DFT results

Q: What does DFT-r2SCAN give for GaNiW in Cmmm, #65?
A: The volume is 13.5 Å^3/atom.

Measurements on unstrained AlMnGe (P4/nmm) find a volume of 15.15 Å³/atom (diffraction).
Task: estimate the SevenNet-l3i5 (machine-learned potential) result for Cu2Sb-type AlMnGe (-1.5% (001) biaxial strain).
Answer: volume 14.6 Å^3/atom

Task: estimate the r2SCAN+rVV10 result for NbMo3SSe7 in P3m1 (-0.8% biaxial strain in the (0001) plane).
Answer: volume 20.4 Å^3/atom

Q: What does DFT-PBEsol give for Hg6S2Se3Te in Pm?
A: The volume is 28.7 Å^3/atom.

Task: estimate the DFT-PBEsol result for PtMn2Cr in Fm-3m, #225 (remark: doubtful).
Answer: volume 13.1 Å^3/atom

Task: estimate the DFT-r2SCAN result for InH3 in R-3c, #167 (pressurized to 10 GPa).
Answer: volume 9.2 Å^3/atom

Measurements on unstrained SnNi3 (Pm-3m) find a volume of 13.03 Å³/atom (diffraction).
Q: What does optB88-vdW give for Cu3Au-type SnNi3 (+1% (001) biaxial strain)?
A: The volume is 13.1 Å^3/atom.

Task: estimate the PET-OMat-S+D3(BJ) (machine-learned potential) result for Zn3Hg3S4Se2 in P3m1, #156 (uniaxial [11-20] strain of -1.5%).
Answer: volume 23.5 Å^3/atom

In experiments on unstrained TaRu (P4/mmm), the volume is 15.79 Å³/atom (diffraction).
Task: estimate the DFT (LDA) result for TaRu in P4/mmm (+1% biaxial strain in the (100) plane).
Answer: volume 15.4 Å^3/atom

Task: estimate the MS1 result for MgZr3P in Pm-3m.
Answer: volume 23.6 Å^3/atom

In the lab, SrI2 (Pbca) shows a volume of 41.18 Å³/atom (diffraction).
Task: estimate the HSE06+D3 result for SrI2 in R-3m, #166.
Answer: volume 47.5 Å^3/atom

Task: estimate the AM05 result for SnAg2CaS4 in I222, #23.
Answer: volume 23.0 Å^3/atom

Q: What does SevenNet-l3i5 (machine-learned potential) give for RbLi2BrCl2 in Immm (+1.6% uniaxial strain along [010])?
A: The volume is 25.6 Å^3/atom.

Task: estimate the DFT-PBEsol result for CaYSe2 in R-3m.
Answer: volume 23.9 Å^3/atom

Q: What does PET-OMat-S (machine-learned potential) give for Sn4CoOs in I422, #97?
A: The volume is 19.5 Å^3/atom.

Task: estimate the DFT-PBEsol result for Cd5HgSTe5 in Pmm2.
Answer: volume 32.5 Å^3/atom